Simulation summary

* W₂MoSi₆ (space group Immm), (0 0 1) slab, 9.7 Å film: DFT-PBE work function Φ 4.9 eV
* BaSi (space group Cmcm), (0 0 1) slab, 16.4 Å film: DFT-PBEsol work function Φ 2.5 eV
* Ta₂WRu (space group P4/mmm), (1 1 0) slab, 6.7 Å film: DFT-PBEsol work function Φ 4.7 eV
* WReS₄ (space group Cm), two-dimensional (2D) nanosheet, 2 layers: PBE+D3(BJ) work function Φ 4.3 eV
* fcc Sn, (1 1 1) slab, 13.7 Å film: DFT (LDA) work function Φ 4.0 eV [experimental value: Sn (phase not stated): work function = 4.42 eV (polycrystal, not well substantiated, contact potential difference)]
* PtGe₂ (space group Pnnm), (1 1 0) slab, 12.7 Å film: RPBE work function Φ 4.1 eV
* CoAg₂Sn₂ (space group P6̄m2), (112̄0) slab, 6.6 Å film: DFT-PBE work function Φ 4.4 eV
* Fe₂O₃ (space group R3̄c), (0001) slab, 6.6 Å film: DFT-PBEsol work function Φ 4.1 eV [experimental value: Fe2O3 (α, R-3c): work function = 4.5 eV (single crystal, (0001) face, ion-bombarded surface)]
* SnSe, (001) film, about 12 Å thick, with Te for the outermost Se: r2SCAN+rVV10 (remark: doubtful) work function Φ 3.8 eV
* NbAs₂ (space group C2/m), (1 1 0) slab, 9.3 Å film: DFT-PBE work function Φ 5.0 eV
* WP2 (space group Cmc21), (010) surface, 22.3 Å film: AM05 work function Φ 4.9 eV
* Cu (space group Fm3̄m), (1 1 0) slab, 6.3 Å film: DFT-PBEsol work function Φ 4.5 eV [experimental value: work function = 4.48 eV (single crystal, (110) face, photoelectric yield)]
* trigonal Te (space group P3₁21), (0001) slab, 9.9 Å film: DFT (LDA) work function Φ 4.6 eV [experimental value: Te (hexagonal, P3121): work function = 4.95 eV]
* Ti5CN4 (space group Immm), (010) surface, 6.4 Å film: DFT (r2SCAN) work function Φ 3.0 eV
* NbSnS₄ (space group P2/m), two-dimensional (2D) nanosheet, 4 layers: DFT-PBE work function Φ 5.8 eV
* ScInN₂ (space group C2/m), (1 0 0) slab, 9.7 Å film: DFT-PBE work function Φ 3.7 eV
* CrTiHfN₃ (space group I4mm), (1 1 0) slab, 8.6 Å film: DFT (LDA) work function Φ 3.1 eV
* Fe2SSe (space group P4mm), sheet, 3 layers: DFT (LDA) (remark: doubtful) work function Φ 5.1 eV
* Zr₃CN (space group R3̄), (0001) slab, 15.8 Å film: DFT-PBEsol work function Φ 4.6 eV
* orthorhombic OsB₂ (space group Pmmn), (1 0 0) slab, 8.7 Å film: DFT (r2SCAN) work function Φ 5.0 eV
* PtCdPb, (110)-cut slab, about 9 Å thick, with Li for the outermost Cd: revPBE work function Φ 3.9 eV
* TaW2N3 (space group P-6m2), (11-20) surface, 8.7 Å film: DFT-PBE work function Φ 4.4 eV
* AgCuAl (space group Imm2), (1 0 0) slab, 4.5 Å film: DFT (r2SCAN) work function Φ 4.3 eV
* FePd (space group P-6m2), (11-20) surface, 4.1 Å film: DFT-PBE work function Φ 4.5 eV